Simulation summary

## cesium tin fluoride (R3m, no. 160)
HSE06+D3 results
computed bandgap energy: 4.21 eV

## AlSbO3 (R-3)
r2SCAN+D4 results
theoretical density: 4.68 g/cm³
E_hull (compound itself excluded from the hull): -1 meV atom⁻¹

## α-triphosphorus pentanitride (C2/c, no. 15)
PBE results
volume per atom: 12.6 Å3/atom
measured: P3N5 (Imm2): volume 9.25 Å³/atom (diffraction)

## Ca4LaSbTe4 (I4/m, no. 87)
HSE06 results
computed bandgap energy: 1.24 eV

## C2Ti3Zn MAX phase
r²SCAN results
shear modulus: 100 GPa
Young's modulus: 246 GPa

## ClInO3Ra2 (P4/nmm, no. 129)
r²SCAN results
formation enthalpy: -2.48 eV atom⁻¹

## wolframite-type MnO4Re
r2SCAN+U results
largest atom-resolved magnetic moment: 4.15 Bohr magnetons
net magnetization: 0.68 T
Fermi-level spin polarization magnitude: 100 %

## NaW2O6 (I4mm)
r2SCAN+U results
remark: the magnetic order is undecided
largest atom-resolved magnetic moment: 0.49 Bohr magnetons
net magnetization: 0.06 T
Fermi-level spin polarization magnitude: 41 %
E(lowest non-FM order) − E(FM): 0.0 meV per magnetic atom

## CrO3Ti (R-3, no. 148)
r2SCAN+rVV10 results
volume per atom: 10.0 Å3/atom

## CsI2Na (Pna21, no. 33)
PBE results
volume per atom: 51.4 Å3/atom

## CoNa2O3 (Cmc21, no. 36)
r2SCAN+U results
theoretical density: 3.02 g/cm³

## MnBr2 (P-3m1)
r2SCAN+rVV10 results
volume per atom: 26.4 Å3/atom